Simulation summary

Sc3SeS [P2/m], on the lattice of In3SeS
functional: r²SCAN
remark: without LO-TO splitting
highest zone-center phonon frequency: 252 cm⁻¹

Bi2Sb2S3Te3 [R-3m]
functional: PET-MAD-S 1.6+D3(BJ) (machine-learned potential)
remark: without LO-TO splitting
highest zone-center phonon frequency: 246 cm⁻¹

Ag2HgSiSe3Te [Cm], -0.75% biaxial strain in the (001) plane
functional: PET-OMat-S (machine-learned potential)
remark: without LO-TO splitting
highest zone-center phonon frequency: 378 cm⁻¹

InGa3P3As [Amm2], -0.5% uniaxial strain along [001]
functional: GGA-PBEsol
remark: without LO-TO splitting
highest zone-center phonon frequency: 357 cm⁻¹

NaVOCl4 [C2]
functional: HSE06+D3(BJ)
remark: without LO-TO splitting
highest zone-center phonon frequency: 1008 cm⁻¹

aluminum arsenide (AlAs) [P4_2/mnm]
functional: GGA-PBEsol
remark: without LO-TO splitting
highest zone-center phonon frequency: 374 cm⁻¹
experiment: AlAs (zinc blende, F-43m): highest zone-centre phonon 363 cm⁻¹ (Raman)

Cu2O3 [Fdd2]
functional: r²SCAN
remark: without LO-TO splitting
highest zone-center phonon frequency: 646 cm⁻¹

SrSn2S3 (strontium tin sulfide) [P-3m1]
functional: PET-MAD-S 1.6 (machine-learned potential)
remark: without LO-TO splitting
highest zone-center phonon frequency: 252 cm⁻¹